First-principles data

Q: What does GGA-PBE give for Zr4Mn2C (Fd-3m)?
A: The E_form is -0.26 eV atom⁻¹.

Task: estimate the PET-MAD-S 1.6 (machine-learned potential) result for PdPt7GeSi7 (Pm, no. 6) (+3% (001) biaxial strain).
Answer: energy difference ΔE with respect to the unstrained lattice 17.39 meV atom⁻¹ and average of the two in-plane principal stresses (tension taken as positive) 5.632 GPa

Task: estimate the GGA-PBE result for m-HfO2 (+1.8% shear, axes [100] and [010]).
Answer: mean nearest-neighbour distance 2.079 Å, distance from hafnium to the closest atom in its first coordination shell 2.032 Å and maximum first-shell bond length around hafnium 2.275 Å

Q: What does GGA-PBEsol give for YGdN2 (P-6m2, no. 187) (remark: without LO-TO splitting)?
A: The maximum zone-center phonon frequency (no LO-TO splitting) is 421 1/cm.

Task: estimate the GGA-PBEsol result for Ti2ZrPb3O9 (Pmm2, no. 25) (under uniaxial strain of -0.75% in the [100] direction).
Answer: maximum first-shell bond length around lead 2.882 Å and avg. transverse strain ε_T 0.374 %

Task: estimate the MACE-MPA-0 (machine-learned potential) result for Eu2MgO3 (Immm).
Answer: compression modulus 100 GPa

Task: estimate the DFT-LDA result for CdTe (remark: without LO-TO splitting).
Answer: maximum zone-center phonon frequency (no LO-TO splitting) 151 1/cm
As measured, it has a highest zone-centre phonon of 141 cm⁻¹ (Raman scattering).

Task: estimate the WC result for SnHfO4 (Cmmm, no. 65) (remark: without LO-TO splitting).
Answer: maximum zone-center phonon frequency (no LO-TO splitting) 757 1/cm

Q: What does GGA-PBEsol give for Ge9Si5 (R3m) (+1.6% biaxial strain in the (0001) plane)?
A: The theoretical direct band gap is 0.230 eV.

Q: What does DFT-LDA give for Si5C4Ge (R3m, no. 160)?
A: The cell parameter a is 3.039 Å, the lattice constant c is 44.31 Å, the theoretical density is 3.670 g/cm3 and the mean nearest-neighbour distance is 1.930 Å.

Task: estimate the GGA-PBEsol result for NiPd4PtSi3 (Pm, no. 6).
Answer: density of states within about 0.2 eV of the Fermi energy 0.245 states/eV per atom

Q: What does GGA-PBE give for Au4Cr (I4/m, no. 87) (FM spin arrangement)?
A: The E_form is 0.02 eV atom⁻¹.